Simulation summary

tetragonal O₈SiTiZr₂ (I4̄m2) by r2SCAN meta-GGA => directional harmonic mean hole mass ⟨1/mh*⟩⁻¹ 4.308 mₑ
tetragonal zirconium germanate (ZrGeO₄) (P4̄2₁m) by GGA-PBEsol => volumetric mass density 5.703 g/cm³, mean distance to the closest neighbouring atom 1.936 Å, unit-cell parameter a 4.631 Å, cell parameter along the c axis 6.188 Å, Zr-site bond length averaged over the 6 nearest neighbours 2.086 Å
tetragonal InO₆SbSr₂ (P4/mmm) by DFT-LDA => volume per atom 13 Å^3/atom
orthorhombic AlBN₂ (Pmc2₁), +2% uniaxial strain along [100] by DFT-LDA => volume per atom 8 Å^3/atom
TiSiO4 (F-43m), on the lattice of ZrSiO4 by SevenNet-0 (machine-learned potential) => modulus of rigidity (Hill average) 31.31 GPa, E_Hill 80.14 GPa, C11 91.85 GPa, C12 45.01 GPa, C44 38.04 GPa, Poisson's ratio from the Hill-averaged bulk and shear moduli 0.280
InAlO3 (R32) by MACE-MPA-0+D3(BJ) (machine-learned potential) => C44 84.22 GPa, Poisson's ratio from the Hill-averaged bulk and shear moduli 0.300, polycrystalline longitudinal elastic wave velocity vl 7.283 km s⁻¹, shear sound speed (polycrystalline) 3.892 km s⁻¹, ΘD (elastic) 588.3 K
cubic lithium lead hydride LiPbH₃ (Pm3̄m) by GGA-PBE => computed band gap 0.0 eV
trigonal SeTe₃Ti₂ (P3m1), on the lattice of Mo2SeTe3 by PBE+D3(BJ) => mean distance to the closest neighbouring atom 2.668 Å, Ti-site bond length averaged over the 6 nearest neighbours 2.691 Å
grattarolaite (Fe₃O₇P), +2.4% biaxial strain in the (0001) plane by mBJ (remark: not the ground state) => highest spin magnetic moment among all atomic sites 4.181 μB; vs experimental value: unstrained Fe3O7P (rhombohedral, R3m): ordered moment 4.14 μB (for Fe, neutron powder diffraction)
monoclinic TaW₃Mo₃ intermetallic (Cm) by GGA-PBE => shortest Mo nearest-neighbour distance 2.720 Å, maximum first-shell bond length around molybdenum 3.242 Å
cubic lead titanate by LAK => computed Eg (direct) 2.202 eV
Zr3Nb2C5 (I4/mmm) by LAK => computed band gap 0.0 eV
rhombohedral silver vanadium sulfide AgVS₃ (R3c) by GGA-PBEsol => volume per atom 18 Å^3/atom
D022 niobium trialuminide (I4/mmm), +3.6% uniaxial strain along [001], other dimensions held by revPBE => density of states within about 0.2 eV of the Fermi energy 0.145 states/eV per atom
orthorhombic Co₅CuSn₂ intermetallic (Pmm2) by GGA-PBEsol => formation energy 0.1 eV/atom
monoclinic titanium tin nitride Ti₅SnN₆ (C2/m), +1.5% biaxial strain in the (001) plane by GFN1-xTB (tight binding) => total energy per atom referenced to zero strain 5.083 meV/atom, average in-plane stress (tensile positive) 4.672 GPa
trigonal CSiSnTa (P3m1) by rev-vdW-DF2 => density of states within about 0.4 eV of the Fermi energy 0.568 states/eV per atom
ellisite (AsS₃Tl₃) (R3m), at 4 GPa by HSE06@PBE => computed band gap 1.0 eV
MgZnAl4O8 (F-43m) by GGA-PBEsol => volume per atom 10 Å^3/atom
cubic barium zirconium titanium oxide Ba₂ZrTiO₆ (Fm3̄m) by rigid-ion Morse (force field) (remark: without LO-TO splitting) => highest-frequency Γ mode without LO–TO splitting 856 cm-1
tetragonal Hf₂Au intermetallic (I4/mmm), +1.5% biaxial strain in the (001) plane by PET-MAD-S 1.6 (machine-learned potential) => volume per atom 20 Å^3/atom; vs experimental value: unstrained Hf2Au (I4/mmm): volume 20.19 Å³/atom (diffraction)
trigonal hafnium tin selenide Hf₂SnSe₆ (P3̄m1) by vdW-DF => computed band gap 0.6 eV
tetragonal cesium manganese phosphide CsMn₂P₂ (I4/mmm), -2.25% biaxial strain in the (110) plane by GGA-PBE => volume per atom 21 Å^3/atom; vs experimental value: unstrained CsMn2P2 (I4/mmm): volume 23.87 Å³/atom (diffraction)
tetragonal europium titanium oxide Eu₃TiO₅ (I4/mcm) by PBE+U => unit-cell parameter a 6.930 Å, cell parameter along the c axis 11.54 Å